ZnInAsTe (space group R3m) by r2SCAN meta-GGA => κ_L along a at 300 K (BTE, r2SCAN) 12.58 W/m·K, BTE-calculated b-direction phonon thermal conductivity κ_ph at 300 K in r2SCAN 12.58 W/m·K, r2SCAN BTE lattice thermal conductivity along c at 300 K 10.14 W/m·K, phonon MFP at 50% of cumulative κ_L at 300 K from the Boltzmann transport equation with r2SCAN 184.6 nm, r2SCAN-BTE orientationally averaged lattice thermal conductivity at 300 K in the isotopically pure limit 11.95 W/m·K, r2SCAN BTE 4ph share of heat-carrying phonon scattering at T = 300 K 13.7 %
Zn₂Si₂SbAs₃ (space group C2) by strained cells' levels (r²SCAN, without spin-orbit coupling) => hole deformation potential Ξ_h 1.5 eV
hafnium lead carbide (Hf₂PbC) (space group P6₃/mmc) by r²SCAN+rVV10 => average volume per atom 17.8 Å³ per atom
ThMnAl (space group Imma) by r2SCAN meta-GGA => average volume per atom 20.9 Å³ per atom
Y₄Pd₃Ga intermetallic (space group Pmm2) by r2SCAN meta-GGA => average volume per atom 22.7 Å³ per atom
Sr₂F₅ (strontium fluoride) (space group R3m) by r2SCAN meta-GGA => average volume per atom 14.3 Å³ per atom
Hf₃GeN (space group Cmcm) by r²SCAN+rVV10, from the Fermi surface => mean plasma frequency 3.44 eV
cesium strontium iodide (CsSrI₃) (space group Cmcm) by HSE06, on the structure from r²SCAN+rVV10 => HSE06 electronic dielectric constant 3.18
AgZn(SeO₄)₂ (space group C2/m) by HSE06, on the structure from r²SCAN, of the electrons alone, at long wavelengths => optical anisotropy Δn 0.259, optical refractive index 1.937
PbB2Se4 (space group I422) by HSE06 hybrid DFT => theoretical minimum direct energy gap 2.66 eV, mass density 5.79 g/cm³, ΔE vs. competing phases 36 meV atom⁻¹
monoclinic LaTaO4 (space group P21/c) by HSE06 hybrid DFT => average volume per atom 13.6 Å³ per atom; vs measured: volume 13.63 Å³/atom (diffraction)
SmGaO₃ (samarium gallium oxide) (space group Pnma) by r²SCAN+rVV10 => max. AOFM for longitudinal acoustic waves 0.62 10⁻¹⁵ s³/kg, largest Brillouin scattering figure of merit n⁷p²/ρv 6.0 10⁻⁹ m² s/kg, dn_avg/dP -1.02 10⁻³ per GPa, maximum stress-optic coefficient 3.05 per TPa
Tb₂Ni₂In intermetallic (space group Cmmm) by r2SCAN meta-GGA => mass density 9.00 g/cm³, ΔE vs. competing phases -32 meV atom⁻¹, total DOS at the Fermi energy 0.53 per eV per atom
calcium ferrite-type strontium indium oxide by perturbation theory (r²SCAN) => electronic contribution to the dielectric constant as entered in AMSET 4.2
monoclinic Nb₆C₅ by linear response in r²SCAN => λ_ep (r2SCAN) 0.54
HfRh3B (space group Pm-3m) by r2SCAN meta-GGA => formation enthalpy -0.82 eV/atom
Li2NiO3 (space group C2/m) by r2SCAN meta-GGA => G-modulus 91 GPa, Young's modulus E 223 GPa
MgZn₄Se₅ (magnesium zinc selenide) (space group P3m1) by r²SCAN+rVV10 => average volume per atom 23.1 Å³ per atom
Dy₃GaO₆ (dysprosium gallium oxide) (space group Cmc2₁) by r2SCAN meta-GGA => mass density 8.21 g/cm³, ΔE vs. competing phases -2 meV atom⁻¹
Zn₅TeSe₄ (space group I-4m2) by HSE06 hybrid DFT => theoretical minimum direct energy gap 2.07 eV
Ni₅O₆ (nickel oxide) (space group C2/m) by r2SCAN meta-GGA => magnetic moment 0.00 μB/atom
Ca₂MnZn₂As₂O₂ (space group I4/mmm) by r2SCAN meta-GGA => average volume per atom 16.4 Å³ per atom
matlockite-type barium bromide fluoride by r2SCAN meta-GGA => average volume per atom 25.5 Å³ per atom; vs measured: volume 25.20 Å³/atom (diffraction)
BaAu₃Bi₃ intermetallic (space group Pmmn) by DFT (PBEsol) => G-modulus 14 GPa, Young's modulus E 40 GPa